First-principles data

SevenNet-l3i5 (machine-learned potential) run on orthorhombic Br4 Cd1 Na2 (Cmmm, #65), -0.75% uniaxial strain along [001] finished: volume per atom = 31 A^3/atom
PET-MAD-S 1.6 (machine-learned potential) run on trigonal Ge1 Pb1 Si1 (P-3m1, #164), +1.2% biaxial strain in the (0001) plane finished: volume per atom = 27 A^3/atom
DFT-PBEsol run on triclinic As2 In7 N3 Sb2 (P1, #1), at 1.5 GPa finished: volume per atom = 23 A^3/atom
r2SCAN+rVV10 run on CdCu2ZnO4 (Imm2) finished: volume per atom = 12 A^3/atom
DFT-HSE06 run on Fr4AuBr3 (Cmmm) finished: volume per atom = 53 A^3/atom
PET-OMAD-S (machine-learned potential) run on B3AlSb4 (Amm2) finished: volume per atom = 21 A^3/atom
DFT-PBEsol run on cubic V3 Zn1 (Pm-3m, #221), no spin finished: volume per atom = 13 A^3/atom
DFT-PBEsol run on orthorhombic YF3 (yttrium(III) fluoride) (Pmmn, #59) finished: volume per atom = 11 A^3/atom [observed: YF3 (Pnma): volume 11.95 Å³/atom (diffraction)]
PET-OMat-S (machine-learned potential) run on orthorhombic Co2 Cu3 Ni2 (Imm2, #44), at 4 GPa finished: volume per atom = 11 A^3/atom
AM05 run on trigonal Ge6 Si1 Sn5 (P3m1, #156), -1% biaxial strain in the (0001) plane finished: volume per atom = 27 A^3/atom
DFT-r2SCAN run on rhombohedral C1 O1 Sc1 Y1 (R-3m, #166) finished: volume per atom = 16 A^3/atom
DFT-r2SCAN run on monoclinic Bi1 Br1 Ca1 S2 (C2/m, #12) finished: volume per atom = 28 A^3/atom
PET-OMAD-S (machine-learned potential) run on cubic Ca8 Co1 (Fm-3m, #225), -1.5% uniaxial strain along [110] finished: volume per atom = 36 A^3/atom
DFT-HSE06 run on LaCuGe (P-6m2) finished: volume per atom = 22 A^3/atom
SG4 run on orthorhombic Al5 Ru6 Sn1 (Cmmm, #65) finished: volume per atom = 14 A^3/atom
revTPSS run on rhombohedral Ag1 Sn1 (R-3m, #166) finished: volume per atom = 21 A^3/atom
DFT-PBEsol run on orthorhombic ordered Hf0.5Zr1.5MoSi2 (Amm2, #38) finished: volume per atom = 17 A^3/atom
DFT-HSE06 run on BaSrMnO4 (I4mm) finished: volume per atom = 14 A^3/atom
DFT-PBEsol run on NaNCO (R3m), at 8 GPa finished: volume per atom = 12 A^3/atom [observed: NaNCO (R3m) at ambient pressure: volume 13.93 Å³/atom (diffraction)]
vdW-DF3-opt2 run on tetragonal Ag1 Cr1 Hf2 (P4/mmm, #123) finished: volume per atom = 18 A^3/atom
DFT-r2SCAN run on trigonal BaZnO2 (barium zinc oxide) (P3121, #152), +2% uniaxial strain along [0001] finished: volume per atom = 17 A^3/atom [observed: unstrained BaZnO2 (P3121): volume 17.00 Å³/atom (diffraction)]
HISS run on Sc2TaN3O (Immm) finished: volume per atom = 12 A^3/atom
DFT-r2SCAN run on LiAgSc2Se4 (I-4) finished: volume per atom = 27 A^3/atom
DFT-r2SCAN run on Ge6Si3C (R3m), -1.2% biaxial strain in the (0001) plane finished: volume per atom = 19 A^3/atom